Calculated properties

1. ZrVB₂ (P4/mmm), lattice fixed to that of ZrVC₂: DFT (LDA) D(E) averaged from about 0.2 eV below to about 0.2 eV above EF 0.334 states/eV per atom, ⟨vF⟩ 6.703 10⁵ m/s
2. zinc-blende CdTe (F-43m), +2.4% uniaxial strain along [110]: Stillinger-Weber (force field) energy difference ΔE with respect to the unstrained lattice 2.428 meV atom⁻¹, tension-positive uniaxial stress 0.930 GPa
3. ilmenite-type ZnTiO₃: DFT-PBEsol (remark: without LO-TO splitting) ω_max(Γ) 688 cm⁻¹
4. tetragonal PtS, 5 GPa: GW (G₀W₀@PBE) calculated minimum direct energy gap 0.915 eV; vs observed: PtS (P42/mmc) at ambient pressure: band gap = 0.64 eV (thermal gap)
5. InN: hybrid DFT (HSE06) calculated band gap Eg 0.73 eV; vs observed: band gap = 0.7 eV (photoluminescence)
6. hcp Mg, 0.5 GPa: LAK ⟨vF⟩ 10.49 10⁵ m/s
7. Lu (P6₃/mmc), uniaxial [0001] strain of -2%: DFT-PBE calculated band gap Eg 0.00 eV; vs observed: unstrained Lu (P63/mmc): band gap = 0 eV (a metal, no gap)
8. ZnO (F4̄3m), +4.5% isotropic strain within the (111) plane: DFT-PBEsol mean atomic volume 12.4 Å³/atom; vs observed: unstrained ZnO (P63mc): volume = 11.90 Å³/atom (298 K, diffraction)
9. AlN, -2.25% equibiaxial strain in (0001), other strain components zero: PW91 calculated minimum direct energy gap 4.734 eV; vs observed: unstrained AlN (P63mc): band gap = 6.0 eV (direct)
10. fluorite-type SrCl₂ (Fm3̄m), +1% isotropic strain within the (110) plane: PBE0@PBE calculated band gap Eg 7.40 eV; vs observed: unstrained SrCl2 (Fm-3m): band gap = 7.5 eV (Cl K and L2)
11. TaRu2Al (P4/mmm): DFT-PBE mean atomic volume 14.8 Å³/atom
12. rutile IrO₂: DFT-PBEsol mean atomic volume 10.5 Å³/atom; vs observed: volume = 10.68 Å³/atom (diffraction)